Calculated properties

formula & space group & case & functional & remark & volume per atom [A^3/atom] & experiment \\
\hline
double perovskite Cs2CuBiCl6 & - & - & DFT-PBEsol & doubtful & 27.9 & - \\
Ta2PtSiGe & I4/m & - & HSEsol & - & 15.1 & - \\
NbAg3Zn2 & P4/mmm & - & DFT (r2SCAN) & - & 16.1 & - \\
HfTaNbWSi2 & Amm2 & - & DFT (r2SCAN) & - & 16.2 & - \\
C7H7ClO4 & P-1 & - & rVV10 & - & 10.0 & volume = 10.36 Å³/atom (120 K, diffraction) \\
MnNi10 & C2/m & +1.2% uniaxial strain along [010] & MEAM (force field) & - & 11.1 & - \\
CrSCl (chromium sulfide chloride) & Pmmn & (001) biaxial strain, ε = +1% & rev-vdW-DF2 & - & 19.9 & - \\
SrCrO4 (strontium chromate) & Pnma & - & DFT-PBEsol & - & 13.8 & SrCrO4 (P21/c): volume = 14.26 Å³/atom (diffraction) \\
Na2NbVS4 & P-6m2 & - & DFT (r2SCAN) & - & 17.2 & - \\
InGaS3 & Cmc21 & - & rev-vdW-DF2 & - & 22.5 & - \\
Sc5Pt4Li & P4/mmm & - & DFT (r2SCAN) & - & 18.3 & - \\
delafossite YCuO2 & R-3m & -2.4% biaxial strain in the (10-10) plane & hybrid DFT (HSE06) & - & 14.9 & - \\
Ta3NbSi2 & Cmcm & - & BEEF-vdW & - & 16.3 & - \\
TaCoNi & Cmcm & - & r²SCAN+rVV10 & - & 12.6 & - \\
CBrN & P4/nmm & at 0.5 GPa & PET-OMAD-S+D3(BJ) (machine-learned potential) & - & 20.1 & - \\
SrYMg4Pt2 & Amm2 & - & MACE-MPA-0 (machine-learned potential) & - & 23.3 & - \\